{"formula": "orthorhombic BaTiO3", "case": "(010) biaxial strain, ε = -1%", "xc": "PET-OMAD-S+D3(BJ) (machine-learned potential)", "volume [Å³/atom]": 12.2, "lab value": "unstrained BaTiO3 (Amm2): volume = 12.85 Å³/atom (diffraction)"}
{"formula": "Ba2Hf2O5S", "sg": "I4/mmm", "case": "uniaxial strain ∥ [110]: -0.75%", "xc": "PBE", "volume [Å³/atom]": 16.4}
{"formula": "ZrHfO4", "sg": "Pnc2", "xc": "WC", "remark": "doubtful", "hole effective mass mh* harmonically averaged over directions [m₀]": 2.432}
{"formula": "TiSiC2", "sg": "P63mc", "xc": "PBEsol", "formation energy [eV atom⁻¹]": -0.07}
{"formula": "RhCo4Ni", "sg": "P3m1", "case": "at a pressure of 4 GPa", "xc": "PBE", "density of states within about 0.2 eV of the Fermi energy [states/eV per atom]": 1.196, "DOS spin polarization near EF [%]": -47.85, "largest local magnetic moment (spin contribution) [μ_B]": 1.703}
{"formula": "Cd3PbSe4", "sg": "Amm2", "xc": "PBEsol", "crystal density [g/cm3]": 5.825, "average nearest-neighbor distance [Å]": 2.675, "a-axis lattice constant [Å]": 4.355, "length of lattice vector b [Å]": 9.099, "c-axis length [Å]": 12.38, "mean Se-site bond distance (CN = 4) [Å]": 2.718}
{"formula": "PbSnSeTe", "sg": "P4/mmm", "case": "uniaxial strain ∥ [100]: -1.5%", "xc": "PET-MAD-S 1.6 (machine-learned potential)", "elastic strain energy [meV atom⁻¹]": 0.788, "uniaxial stress (tension positive) [GPa]": -0.552}
{"formula": "GeAs2STe3", "sg": "R3m", "case": "on the lattice of GeSb2STe3", "xc": "rev-vdW-DF2", "average nearest-neighbor distance [Å]": 2.834, "mean As-site bond distance (CN = 6) [Å]": 2.917}
{"formula": "HfZr3O8", "sg": "P-4m2", "case": "(001) biaxial strain, ε = +0.75%", "xc": "PBEsol", "computed bandgap energy [eV]": 3.94}
{"formula": "PdPtAu2", "sg": "P-6m2", "xc": "r2SCAN", "formation energy [eV atom⁻¹]": 0.00}
{"formula": "fluorite-type AuIn2", "xc": "PBEsol", "bulk modulus B [GPa]": 71}
{"formula": "SiC", "sg": "Pmma", "case": "at a pressure of 8 GPa", "xc": "PBE", "remark": "doubtful: the cell's symmetry or starting geometry may have kept it from a lower structure", "density of states within about 0.2 eV of the Fermi energy [states/eV per atom]": 0.308, "avg. Fermi velocity vF [10⁵ m/s]": 6.118}